[HSE06] ordered Sr0.5Ca0.5CrO4 (space group I-4m2, No. 119): calculated maximum gap around the Fermi energy = 3.929 eV, calculated highest occupied to lowest unoccupied eigenvalue gap = 3.929 eV
[HSE06] Ca2GeS4 (space group P21, No. 4), Se(S) (site 3 of 4), 1 in 16: calculated maximum gap around the Fermi energy = 3.388 eV, calculated highest occupied to lowest unoccupied eigenvalue gap = 3.388 eV
[DD-RSH-CAM] Bi2Si3O9 (space group P63/m, No. 176), Re(Si), 1 in 6 (remark: doubtful): calculated maximum gap around the Fermi energy = 3.977 eV
[HSE06] scandium orthoaluminate perovskite, Ag(Al), 1 in 8: calculated maximum gap around the Fermi energy = 3.333 eV, calculated highest occupied to lowest unoccupied eigenvalue gap = 2.185 eV, total spin moment per cell = 2 μ_B, largest atomic spin magnetic moment = 0.883 μ_B
[WC] wolframite-type ScTaO4 (space group P2/c), As substituting for Sc, 1 in 4: calculated maximum gap around the Fermi energy = 2.794 eV, calculated highest occupied to lowest unoccupied eigenvalue gap = 2.794 eV
[r²SCAN+rVV10+SOC] AlSc2N3 (space group Pmmn, No. 59), Zr(Sc) (site 2 of 2), 1 in 16: calculated maximum gap around the Fermi energy = 0.739 eV, calculated highest occupied to lowest unoccupied eigenvalue gap = 0.000 eV
[HSE06] moganite (silicon(IV) oxide), Li(Si) (site 2 of 2), 1 in 18: calculated maximum gap around the Fermi energy = 4.105 eV, calculated highest occupied to lowest unoccupied eigenvalue gap = 1.501 eV, total spin moment per cell = 3 μ_B, largest atomic spin magnetic moment = 0.736 μ_B; vs lab value: undoped SiO2 (phase not stated): band gap = 9.0 eV (indirect)
[PBEsol] MnBa2S3 (space group Pnma, No. 62), Al(Mn), 12.5% Al (remark: not the ground state): calculated maximum gap around the Fermi energy = 0.783 eV, calculated highest occupied to lowest unoccupied eigenvalue gap = 0.000 eV
[HSE06] LiNbO3-type zinc tin trioxide (space group R3c, No. 161), Cd(Sn), 1 in 8: calculated maximum gap around the Fermi energy = 1.916 eV, calculated highest occupied to lowest unoccupied eigenvalue gap = 1.051 eV, total spin moment per cell = 2 μ_B, largest atomic spin magnetic moment = 0.369 μ_B; vs lab value: undoped ZnSnO3 (R3c): band gap = 3.4 eV
[r²SCAN+D3(BJ)-ATM] Ti2ZrGeO8 (space group Cmm2, No. 35): calculated maximum gap around the Fermi energy = 2.075 eV, calculated highest occupied to lowest unoccupied eigenvalue gap = 2.075 eV
[HSE06] ordered Ga0.5Al0.5BP2 (space group Pm, No. 6): calculated maximum gap around the Fermi energy = 1.225 eV, calculated highest occupied to lowest unoccupied eigenvalue gap = 1.225 eV
[ωB97X] SrS2 (space group C2/c), neutral Sr vacancy, 24-atom cell (remark: doubtful: the moment doesn't fit the electron count, so bands are partly filled on this k-mesh): calculated maximum gap around the Fermi energy = 2.423 eV, calculated highest occupied to lowest unoccupied eigenvalue gap = 0.000 eV, total spin moment per cell = 1 μ_B, largest atomic spin magnetic moment = 0.226 μ_B; vs lab value: SrS2 (C2/c): band gap = 2.47 eV (nanostructure, diffuse reflectance)